DFT results

As2Ba2FeO6 (space group C2/m)
functional: r2SCAN+U
mean Bader basin volume (Ba): 24.4 Å³
mean Bader basin volume (Fe): 9.6 Å³
mean Bader basin volume (As): 20.9 Å³
mean Bader basin volume (O): 15.2 Å³

BaCoGe2Ru (space group I-4m2)
functional: r2SCAN
elastic constant (C11): 145 GPa
elastic constant (C12): 56.6 GPa
elastic constant (C13): 44.1 GPa
elastic constant (C33): 64.2 GPa
elastic constant (C44): 50.5 GPa
elastic constant (C66): 60.9 GPa

ordered Rb2Se0.8S0.2 (space group I4/m)
functional: r2SCAN+rVV10
volume: 41 Å³ per atom

Cs2Mg3F8 (space group C2/m)
functional: r2SCAN
distance to the next valence band: 0.04 eV

Ge2RuZr (space group Pbam)
functional: r2SCAN
energy of formation: -0.7 eV per atom

BaInPt2Sn (space group P4/nmm)
functional: r2SCAN
absorption of a small sphere in water (400 to 700 nm): 29 μm²/μm³
absorption of a small sphere in water (700 to 1350 nm): 4.3 μm²/μm³

AgGa5Ru4 (space group P4/mmm)
functional: r2SCAN
plasma frequency: 5.25 eV
rms Fermi velocity: 4.78 ×10⁵ m/s
resistivity times mean free path: 10.9 ×10⁻¹⁶ Ω m²
lowest plasma frequency: 3.38 eV
highest plasma frequency: 5.97 eV
resistivity times mean free path along best axis: 8.35 ×10⁻¹⁶ Ω m²

Cl8Cs3Pu2 (space group P-1)
functional: r2SCAN+rVV10
site moments (Pu): 5.08 μB

SrAuScS3 (space group P21/m)
functional: r2SCAN
electrons per atom (filled shells, Au 5d): 9.5
band centre from the Fermi level (filled shells, Au 5d): -5.05 eV
electrons per atom (filled shells, Sc 3d): 1.6
electrons per atom (filled shells, S 3p): 5.0
band centre from the Fermi level (filled shells, S 3p): -3.58 eV

Ag7Mg2 (space group Cmcm)
functional: r2SCAN
nearest neighbours (Ag–Ag): 2.85 Å
nearest neighbours (Mg–Ag): 2.85 Å

Se2Ta (space group P-1)
functional: r2SCAN+rVV10
net spin moment (with spin-orbit coupling): 0.06 μB per formula unit

Cd2Cl8InTl (space group C2/m)
functional: r2SCAN+rVV10
mean electron mass: 0.70 electron masses

NiO6PdY2 (space group C2/m)
functional: r2SCAN+U
field gradient Vzz (Y): -9.33 ×10²¹ V/m²
field gradient's asymmetry (Y): 0.64
field gradient Vzz (Ni): 4.79 ×10²¹ V/m²
field gradient's asymmetry (Ni): 0.09
quadrupole coupling size (Ni): 18.8 MHz
highest NQR line (Ni): 9.40 MHz

C20H26Cl4F2N8P4 (space group P-1)
functional: r2SCAN+rVV10
electron density of states mass: 8.6 m_e
effective density of conduction states at 300 K: 6.4e+20 per cm³
distance to the next conduction band: 0.01 eV
hole mass: 11 m_e
hole density of states mass: 8.5 m_e
effective density of valence states at 300 K: 6.2e+20 per cm³

Ba3Ca2Mg7 (space group R-3m)
functional: r2SCAN
mean Bader charge (Ba): 0.99 e
mean Bader charge (Ca): 1.06 e
mean Bader charge (Mg): -0.73 e

Hf2GaSb3 (space group P-4m2)
functional: r2SCAN
bulk modulus: 101 GPa

InSrZn2 (space group Pmma)
functional: r2SCAN
field gradient Vzz (Sr): -0.79 ×10²¹ V/m²
field gradient's asymmetry (Sr): 0.04
quadrupole coupling size (Sr): 5.79 MHz
highest NQR line (Sr): 0.965 MHz
field gradient Vzz (In): 2.26 ×10²¹ V/m²
field gradient's asymmetry (In): 0.61

Cu2Pd5V (space group I4/mmm)
functional: r2SCAN
plasma frequency: 3.10 eV
rms Fermi velocity: 2.87 ×10⁵ m/s
resistivity times mean free path: 16.1 ×10⁻¹⁶ Ω m²
lowest plasma frequency: 2.85 eV
highest plasma frequency: 3.21 eV
resistivity times mean free path along best axis: 14.6 ×10⁻¹⁶ Ω m²

AgAl5Te8 (space group F-43m)
functional: r2SCAN+rVV10
bulk over shear modulus: 2.88
longitudinal sound speed: 3.91 km/s
transverse sound speed: 1.90 km/s
mean sound speed: 2.14 km/s
Debye temperature: 210 K
minimum lattice thermal conductivity: 0.47 W/(m K)

NY (space group P63/mmc)
functional: HSE06
calculated least direct gap: 1.98 eV
calculated band gap with spin-orbit coupling: 1.69 eV
expt.: NY (Fm-3m): smallest direct gap = 1.45 eV (powder, optical absorption edge), band gap = 1.5 eV

Fe2GaRu (space group F-43m)
functional: r2SCAN + spin-orbit coupling
orbital moments (spins along a, Ru): 0.017 μB
orbital moments (spins along a, Ga): 0.003 μB

Cu3IrLa6O16Sr2 (space group C2/m)
functional: r2SCAN+U
energy of formation: -2.8 eV per atom

AsCr2Na2S6 (space group C2/m)
functional: r2SCAN shifted to the HSE06 gap
refractive index at long wavelengths: 2.81
electronic permittivity: 7.90
refractive index at 589 nm: 3.30
birefringence at long wavelengths: 0.504
birefringence at 589 nm: 0.801
onset of direct absorption at 1 per μm: 1.88 eV

Ca2Ir5Si2Sn (space group P4/mbm)
functional: r2SCAN
energy of formation: -0.7 eV per atom